Calculated properties

Crystal & Space group & System & Functional & Result & experimental value \\
\hline
orthorhombic MgGeP2 & Pna2_1, orthorhombic & - & r²SCAN & shear modulus 35 GPa; Young's modulus 89 GPa & - \\
monoclinic potassium tungsten oxide (K2WO4) & C2/m, monoclinic & (001) slab & r²SCAN & surface energy 0.26 J/m² & - \\
monoclinic iron aluminum silicide (Fe8Al2Si) & C2/m, monoclinic & - & r²SCAN & bulk modulus 150 GPa & - \\
orthorhombic LiZnBe2AlS5 & Cmc2_1, orthorhombic & - & r2SCAN+rVV10 & density 2.67 g/cm³; energy above competing phases 40 meV/atom; cohesive energy 4.26 eV/atom & - \\
VSbO5 & Cc & - & r2SCAN+U & shear modulus 85 GPa; Young's modulus 214 GPa & - \\
rhombohedral NaNbO3 & R3c, rhombohedral & - & r²SCAN & volume 12.0 Å³ per atom & volume 11.93 Å³/atom (84 K, diffraction) \\
orthorhombic V-W compound VW (116) & Imma, orthorhombic & - & r²SCAN & work function 4.11 eV & - \\
triclinic Li3Y7Ge2S8 (121) & P-1, triclinic & - & r²SCAN & surface energy 0.60 J/m² & - \\
monoclinic copper cobalt manganese oxide (Cu2CoMnO4) & P2/m, monoclinic & - & r2SCAN+U & calculated least direct gap 0.53 eV & - \\
triclinic CuZn16Sn8Si8P31 & P1, triclinic & - & r²SCAN & volume 20.7 Å³ per atom & - \\
orthorhombic potassium thorium oxide (K2Th2O5) & Pnna, orthorhombic & - & r²SCAN & density 5.82 g/cm³; energy above competing phases 144 meV/atom; cohesive energy 6.22 eV/atom & - \\
Y2TeO6 & P321 & (11-21) surface & r²SCAN & surface energy 1.22 J/m² & - \\
Sn6As4OS & Pm & - & r²SCAN & formation energy -0.23 eV per atom & - \\
GdCd11O7NS4 & P1 & - & r²SCAN & volume 19.0 Å³ per atom & - \\
SrMg2As2 & P-3m1 & - & r²SCAN & formation energy -1.16 eV per atom & - \\
tetragonal Li-Fe-Ir-Ga compound LiFe2Ir4Ga (213) & I4_1/amd, tetragonal & - & r²SCAN & work function 4.07 eV & - \\
cubic radium cobalt fluoride (RaCo2F6) & Fm-3m, cubic & - & HSE & net magnetic moment 0.00 μB per atom & - \\
triclinic NaLa12Sn2VO24 & P1, triclinic & - & r²SCAN & calculated band gap 1.04 eV & - \\
monoclinic LiGeSiN3 & Cc, monoclinic & - & r²SCAN & volume 10.4 Å³ per atom & - \\
trigonal lithium tantalum selenide (Li5Ta24Se49) & P3m1, trigonal & - & a learned potential, harmonic, on a structure that the potential relaxed and DFT didn't & lowest optical phonon at Γ (negative if imaginary) by a learned potential -20 cm⁻¹; highest phonon at Γ without the LO shift by a learned potential 359 cm⁻¹; lowest phonon among the waves that double the cell (negative if imaginary) by a learned potential -20 cm⁻¹; most imaginary phonon (negative, or 0 if there is none) by a learned potential -20 cm⁻¹; top of the phonon spectrum by a learned potential 360 cm⁻¹ & - \\
rhombohedral magnesium nitride (Mg3N2) & R-3c, rhombohedral & no spin & r²SCAN & volume 11.9 Å³ per atom & - \\
CsSc13Ti6S32 & P2/m & - & r2SCAN+rVV10 & shear modulus 15 GPa; Young's modulus 37 GPa & - \\
rhombohedral silver rhenium oxide (Ag3ReO6) & R-3, rhombohedral & - & r²SCAN & bulk modulus 107 GPa & - \\
rhombohedral AcOF & R-3m, rhombohedral & v_O center & the study of a defect in DD-RSH-CAM (with r2SCAN's lattice and size correction) & anion vacancy's donor level below the conduction-band bottom, by DD-RSH-CAM 1.61 eV; defect's acceptor level by DD-RSH-CAM, above the valence-band top 6.31 eV; defect's deepest level by DD-RSH-CAM, from the nearer band edge 2.71 eV & - \\
trigonal tin boride (SnB6) & P3m1, trigonal & - & r²SCAN & calculated band gap 0.00 eV & - \\
La2Pd & Fd-3m & - & r²SCAN & shear modulus 14 GPa; Young's modulus 38 GPa & - \\
cubic Cs2TeI6 & Fm-3m, cubic & - & HSE06 with spin-orbit coupling & calculated band gap 1.74 eV & optical gap 1.52 eV (optical) \\
Cs4Ag2TaSbTe8 & C2 & - & HSE & calculated band gap 1.28 eV & - \\
Ba2CaSnTe4 & Ama2 & - & HSE & net magnetic moment 0.00 μB per atom & - \\
cubic antiperovskite Ni3ZnN (110) & - & no spin & GGA-PBEsol & work function 4.84 eV & - \\
ScNbO4 & C2/m & - & r²SCAN & density 4.08 g/cm³; cohesive energy 6.98 eV/atom & - \\
Ag4Hg4V3O12(PO4) & C2 & - & HSE & calculated band gap 2.85 eV & - \\